C16H18Cu3N2O18P4 (P-1): theory against experiment

Volume
- experiment: 10.15 Å³/atom (295 K, diffraction)
- calculated, r2SCAN+rVV10: 9.71 Å³/atom